DFT results

When Mg4ZnCdSe6 (P1) is calculated with PBEsol, the heat of formation is -1.01 eV/atom.

When LiCd₂GaTe₄ (No. 121) (at 3 GPa) is calculated with r2SCAN, the static dielectric constant ε_0 is 9.5.

We ran r2SCAN on Zr₂TiNi (No. 123) and found that its elastic stiffness coefficient c13 is 103.2 GPa, its elastic stiffness coefficient c33 is 135.9 GPa, its elastic stiffness coefficient c44 is 56.05 GPa, its VRH Poisson's ratio is 0.339, its polycrystalline longitudinal sound velocity is 5.179 km/s and its isotropic aggregate V_S is 2.555 km/s.

When MnCo₅Pt₂ (No. 139) is calculated with PBEsol, the average volume per atom is 11.9 Å3/atom.

We ran r2SCAN on CsScCdBr₆ (No. 149) (remark: doubtful) and found that its directionally averaged hole effective mass (harmonic mean) is 3.809 m_0.

Experiment gives CaCO3 (calcite, R-3c) a formation enthalpy of -1206.9 kJ/mol (298 K). When calcium carbonate (No. 44) is calculated with r²SCAN+D3(BJ), the heat of formation is -2.43 eV/atom.

When Nb₆C₂ON₃ (No. 8) is calculated with HSE06, the average volume per atom is 11.5 Å3/atom.

We ran vdW-DF-C09 on Sc₂GeS (No. 166) and found that its average DOS within approximately ±0.2 eV of the Fermi level is 0.282 states/eV per atom and its average v_F is 4.556 10⁵ m/s.

When PbCr₂O₆ (No. 162) is calculated with HSE06, the heat of formation is -1.35 eV/atom.

We ran PET-OMat-S (machine-learned potential) on Al₃B₂As₅ (No. 160) ((10-10)-plane biaxial strain: +2.4%, cell clamped out of plane) and found that its lowest optical phonon frequency at Γ (imaginary shown as negative) is 56.39 cm^-1.

Experimentally, unstrained Sb2Te3 (R-3m) has a volume of 31.24 Å³/atom (diffraction). We ran r²SCAN+D3(BJ) on rhombohedral diantimony tritelluride (No. 166) (uniaxial strain ε = +1.6% along [1-100]) and found that its average volume per atom is 32.9 Å3/atom.

We ran BLYP on ScInGaN₃ (No. 156) (remark: doubtful: it includes the strain energy of another functional's geometry) and found that its heat of formation is -0.53 eV/atom.

When ordered Mg₀.₄Zn₀.₆S₀.₆Se₀.₄ (No. 8) is calculated with HSE06, the average volume per atom is 22.3 Å3/atom.

We ran HSE06 on LaPtAl₄Ge₂ (No. 166) and found that its lowest optical phonon frequency at Γ (imaginary shown as negative) is 62.90 cm^-1.

When Hf₂ZrIr₆Pt₃ (No. 12) (biaxially strained by +0.75% in the (001) plane) is calculated with PET-OMat-S (machine-learned potential), the elastic strain energy is 2.998 meV/atom and the mean in-plane stress (negative in compression) is 4.006 GPa.

In the lab, unstrained Ge (4-layer polytype, P63/mmc) shows a highest zone-centre phonon of 299 cm⁻¹ (powder, Raman). When 2H-germanium (applied [0001]–[11-20] shear of +3%) is calculated with BEEF-vdW (remark: without LO-TO splitting), the maximum zone-center phonon frequency (no LO-TO splitting) is 277 cm^-1.